Computed values

1. CaB2C2 in I4/mcm, (100) surface, 10.7 Å film: GAM ionization energy 4.98 eV
2. C in Fd-3m, (111) surface, 6.2 Å film, hydrogen-capped: optB88-vdW ionization energy 4.14 eV
3. ceria (CeO$_{2}$) in Fm-3m, (111) face, 9.3 Å film: r2SCAN+SOC ionization energy 6.54 eV; vs experimental value: CeO2 (Fm-3m): ionisation energy 7.55 eV (film, (111) face, photoelectron spectroscopy)
4. monoclinic ordered AlP$_{0.4}$As$_{0.4}$Sb$_{0.2}$(010) in Cm, 8.0 Å film: DFT-PBEsol ionization energy 5.38 eV
5. monoclinic BiLaO$_{4}$(001) in C2/c, 8.3 Å film: BLYP ionization energy 5.60 eV
6. SnTi$_{2}$Hf$_{2}$S$_{10}$, atomically thin sheet: r2SCAN+rVV10 ionization energy 6.62 eV
7. HfZrTiS6, sheet: hybrid DFT (HSE06) ionization energy 6.83 eV
8. tetragonal SnAg$_{2}$BeSe$_{4}$(100) in I-4, 8.8 Å film: DFT-PBEsol ionization energy 4.84 eV
9. hexagonal CdPbSe$_{2}$(10-10) in P6$_{3}$mc, 7.3 Å film: DFT (r2SCAN) ionization energy 5.51 eV
10. tetragonal InTlF$_{3}$(100) in I4/mmm, 6.5 Å film: vdW-DF2 ionization energy 5.51 eV
11. BiAsSe$_{3}$, atomically thin sheet: WC ionization energy 5.58 eV
12. monoclinic Bi$_{2}$ZnF$_{8}$(010) in C2/m, 7.3 Å film: WC ionization energy 7.59 eV
13. tetragonal BiLaO$_{2}$Te(100) in I4mm, 4.0 Å film: hybrid DFT (HSE06) ionization energy 4.78 eV
14. monoclinic BiSb$_{3}$Te$_{6}$(010) in P2$_{1}$/m, 8.5 Å film: rMS-RPBEl ionization energy 4.74 eV
15. KLiPdCl6 in P312, (11-20) surface, 9.4 Å film: HLE16 ionization energy 8.92 eV
16. Mg3WO6 in P21/c, (010) surface, 10.6 Å film: N12-SX ionization energy 6.67 eV
17. monoclinic Al$_{5}$NAs$_{4}$(010) in Cm, 3.8 Å film: vdW-DF3-opt2 ionization energy 5.73 eV
18. trigonal Mg$_{5}$CaAs$_{4}$(11-20) in P-3m1, 8.6 Å film: HISS ionization energy 4.86 eV
19. LaBr3, (0001) film, about 11 Å thick, with Cl for the outermost Br: DFT (LDA) ionization energy 6.47 eV
20. tetragonal ZnCa$_{4}$O$_{5}$(100) in I4, 11.0 Å film: hybrid DFT (HSE06) ionization energy 4.89 eV
21. monoclinic TlCaBr$_{3}$ in P2$_{1}$/m, atomically thin sheet, 1 layer: DFT (LDA) ionization energy 6.62 eV
22. Cd2ZnSSe2 in P3m1, (11-20) surface, 10.3 Å film: DFT-PBEsol ionization energy 5.78 eV
23. MgZn2S2Se in Imm2, (100) surface, 3.9 Å film: DFT-PBEsol ionization energy 6.12 eV
24. hexagonal ordered Cs$_{0.5}$Rb$_{0.5}$LaO$_{2}$(11-20) in P-6m2, 9.3 Å film: N12 ionization energy 2.27 eV
25. tetragonal RbCl$_{2}$F(110) in P4/mmm, 11.2 Å film: DFT-PBEsol ionization energy 6.07 eV
26. orthorhombic CaZrO3 in Pnma, (001) surface, 5.6 Å film: DFT (r2SCAN) ionization energy 5.85 eV
27. orthorhombic HgMg$_{2}$S$_{3}$(010) in Fdd2, 12.1 Å film: DFT-PBEsol ionization energy 6.31 eV
28. NaCoF3 in Cmcm, (110) surface, 8.5 Å film: r2SCAN+rVV10 ionization energy 5.28 eV
29. orthorhombic ordered Cd$_{0.2}$Hg$_{0.8}$S$_{0.4}$Se$_{0.6}$(010) in Imm2, 8.5 Å film: DFT (r2SCAN) ionization energy 5.70 eV
30. trigonal ordered Mg$_{0.25}$Cd$_{0.25}$Zn$_{0.5}$Te(11-20) in P3m1, 8.8 Å film: DFT (r2SCAN) ionization energy 5.79 eV
31. orthorhombic CaPtH4(100) surface in Immm, no. 71, 11.6 Å slab: DFT (r2SCAN) ionization energy 5.41 eV
32. magnesium tin nitride, (100) thin film, about 9 Å thick ({10-10} on the underlying hexagonal axes), with Pb for the outermost Sn: HSE12 ionization energy 5.33 eV